1. cubic Cu3SbS4 [P-43m]: optB88-vdW average volume per atom 20 Å³/atom [expt.: Cu3SbS4 (I-42m): volume 19.55 Å³/atom (diffraction)]